Q: What does rev-vdW-DF2 give for rhombohedral GeSb2S2Te2 (R3m, rhombohedral)?
A: The mean atomic volume is 27.0 Å^3/atom.

In the lab, CdTe (F-43m) shows a volume of 34.01 Å³/atom (diffraction).
Task: estimate the PBEsol result for wurtzite CdTe (P63mc).
Answer: mean atomic volume 33.9 Å^3/atom

Q: What does PBE give for trigonal InGaSb2 (P3m1, trigonal)?
A: The mean atomic volume is 33.3 Å^3/atom.

Q: What does SevenNet-0 (machine-learned potential) give for rhombohedral CaSn3Ta4O14 (R-3m, rhombohedral)?
A: The mean atomic volume is 13.9 Å^3/atom.

Q: What does PBE give for tetragonal La5Y3O8H8 (P-4m2, tetragonal)?
A: The mean atomic volume is 14.5 Å^3/atom.

When Na6ZnSn2 (C2/m) is measured, the volume is 28.26 Å³/atom (293 K, diffraction).
Q: What does PBEsol give for monoclinic Na6ZnSn2 (C2/m, monoclinic)?
A: The mean atomic volume is 27.5 Å^3/atom.

Task: estimate the PET-OMat-S (machine-learned potential) result for AlBAs2 (R3m).
Answer: mean atomic volume 18.7 Å^3/atom

Q: What does MACE-MPA-0 (machine-learned potential) give for monoclinic In2Ga6P6AsSb (Cm, monoclinic)?
A: The mean atomic volume is 23.7 Å^3/atom.

Task: estimate the PET-MAD-S 1.6 (machine-learned potential) result for GaAlSb2 (R3m).
Answer: mean atomic volume 29.2 Å^3/atom

Q: What does PBEsol give for orthorhombic InGaPSb (Pmm2, orthorhombic)?
A: The mean atomic volume is 26.8 Å^3/atom.

Q: What does PBEsol give for orthorhombic Th3Co3SnPb2 (Amm2, orthorhombic)?
A: The mean atomic volume is 21.0 Å^3/atom.

Experiment gives TiO (C2/m) a volume of 10.80 Å³/atom (diffraction).
Task: estimate the SevenNet-0 (machine-learned potential) result for α-titanium(II) oxide.
Answer: mean atomic volume 10.8 Å^3/atom

Measurements on Al2Ti (Cmmm) find a volume of 16.09 Å³/atom (diffraction).
Task: estimate the MACE-MPA-0 (machine-learned potential) result for cubic Al2Ti (Fm-3m, cubic).
Answer: mean atomic volume 19.2 Å^3/atom

Task: estimate the PET-OMAD-S+D3(BJ) (machine-learned potential) result for monoclinic Bi2Sb2S3TeSe2 (Cm, monoclinic).
Answer: mean atomic volume 24.6 Å^3/atom

Task: estimate the MACE-MPA-0 (machine-learned potential) result for G-phase MnAl12.
Answer: mean atomic volume 15.7 Å^3/atom

Q: What does LDA give for rhombohedral InBP2 (R3m, rhombohedral)?
A: The mean atomic volume is 17.4 Å^3/atom.

Experiment gives NaCrSe2 (R-3m) a volume of 20.34 Å³/atom (4 K, diffraction).
Q: What does PBE give for rhombohedral NaCrSe2 (R-3m, rhombohedral)?
A: The mean atomic volume is 21.1 Å^3/atom.

Q: What does SevenNet-l3i5 (machine-learned potential) give for tetragonal MnGaGe (P4/nmm, tetragonal)?
A: The mean atomic volume is 15.3 Å^3/atom.

Q: What does PBEsol give for monoclinic In4AlGaAs2Sb4 (Cm, monoclinic)?
A: The mean atomic volume is 30.4 Å^3/atom.

Q: What does PBE give for orthorhombic ZrTi3O8 (C222, orthorhombic)?
A: The mean atomic volume is 12.4 Å^3/atom.

Experiment gives NbC (Fm-3m) a volume of 11.16 Å³/atom (diffraction).
Q: What does revPBE give for rock-salt NbC (Fm-3m)?
A: The mean atomic volume is 11.4 Å^3/atom.

Q: What does LDA give for orthorhombic MgSn3O4 (Pmm2, orthorhombic)?
A: The mean atomic volume is 16.9 Å^3/atom.

Task: estimate the PBEsol result for monoclinic K2Zn2O3 (P21/c, monoclinic).
Answer: mean atomic volume 14.8 Å^3/atom

Q: What does SevenNet-0+D3(BJ) (machine-learned potential) give for monoclinic Bi4S4ICl3 (Pm, monoclinic)?
A: The mean atomic volume is 26.4 Å^3/atom.